First-principles data

HSE06 gives a (100) slab of Na₂MgSnSe₄ (sodium magnesium tin selenide) (I-4, no. 82) (17.2 Å thin film) a calculated lowest direct band-gap energy E_dir of 2.469 eV.

r2SCAN+SOC gives a selenium substitutional on nitrogen in Yb₂CN₂O₂ (P-3m1, no. 164) (1 in every 8 substituted) a DOS within ~0.4 eV of EF of 2.605 states/eV per atom.

PBEsol gives a (100) slab of intermetallic TiFePt₂ (I4/mmm, no. 139) (7.7 Å thin film) (remark: doubtful) a γ_surf of 2.71 J m⁻².

r2SCAN predicts that a neutral copper monovacancy in SrPtCuAs₂ (strontium platinum copper arsenide) (P4/nmm, no. 129) (relative to the pure elements, supercell of 30 atoms) has an energy of formation of 0.32 eV.

optB86b-vdW gives intermetallic FeCoNi₃ (Cm, no. 8) (remark: doubtful: it includes the strain energy of another functional's geometry) a formation energy from the elements of -0.03 eV atom⁻¹.

HSE06 predicts that a tin substitutional on indium (site 2 of 2) in In₃AlAs₄ (indium aluminum arsenide) (R-3m, no. 166) (1 in every 12 substituted) (remark: doubtful: it includes the strain energy of another functional's geometry) has a ΔE_sub of -0.01 eV.

HSE06 predicts that a (11-20) slab of MgCd₂Sn₂Se₅ (magnesium cadmium tin selenide) (R3m, no. 160) (4.1 Å thin film) has a calculated bandgap of 2.76 eV.

In the lab, NbSe2 (P-6m2) shows a volume of 22.24 Å³/atom (diffraction). HSE06+D3(BJ) predicts that 1T-NbSe₂ has a cell volume per atom of 19.9 Å3/atom.